Calculated properties

Formula  Symmetry  Method  V/N [Å3/atom]  lab value
CsAsF$_6$  R$\bar{3}$, rhombohedral  PET-OMAD-S (machine-learned potential)  18  -
β-SnTe  -  PBEsol  31  volume = 31.45 Å³/atom (diffraction)